Computed values

With r2SCANh, we obtain for Sc16W15N48Te [R3] a calculated band gap with SOC of 2.35 eV, a ρ of 7.71 g cm⁻³ and an energy relative to competing phases of 106 meV per atom.
With HSE06 hybrid DFT, we obtain for Sr24Hf6O35Se [P1] a calculated band gap with SOC of 4.47 eV.
With r2SCANh, we obtain for Ag8InGa7O16 [P1] a calculated band gap with SOC of 1.32 eV, a ρ of 6.45 g cm⁻³ and an energy relative to competing phases of 94 meV per atom.
With HSE06 hybrid DFT, we obtain for Zr7SnV16O56 [R-3] a calculated band gap with SOC of 4.12 eV.
Experiment gives SnS (Pnma) a band gap of 1.15 eV (orthorhombic layered, 80 K, optical absorption). With r2SCAN's bands with HSE06's correction to the gap (with spin-orbit coupling), we obtain for alpha-tin monosulfide (temperature: 300, carriers: holes, doping: 19) a calculated band gap with SOC of 1.09 eV.
Calculations on the calcium magnesium cadmium oxide CaMg8Cd7O16 [P-1] with r2SCANh yield a calculated band gap with SOC of 3.10 eV, a ρ of 5.97 g cm⁻³ and an energy relative to competing phases of 64 meV per atom.
With HSE06 hybrid DFT, we obtain for Ti7GeO16 [Pc] a calculated band gap with SOC of 3.86 eV.
Calculations on Ga7Al24SbN32 [Cm] with r2SCANh yield a calculated band gap with SOC of 2.80 eV, a ρ of 4.12 g cm⁻³ and an energy relative to competing phases of 71 meV per atom.
With HSE06 hybrid DFT, we obtain for LuGa11Si36C36N12 [Cm] a calculated band gap with SOC of 3.54 eV.
Calculations on Ga12Al4P15N [R3m] with r2SCANh yield a calculated band gap with SOC of 1.97 eV, a ρ of 3.78 g cm⁻³ and an energy relative to competing phases of 80 meV per atom.
Calculations on the lanthanum yttrium molybdenum oxide La35YMo6O72 [P1] with HSE06 hybrid DFT yield a calculated band gap with SOC of 3.69 eV.
With r2SCAN meta-GGA, we obtain for Sr8GaAl11O24Se2 [P-4] a calculated band gap with SOC of 3.38 eV.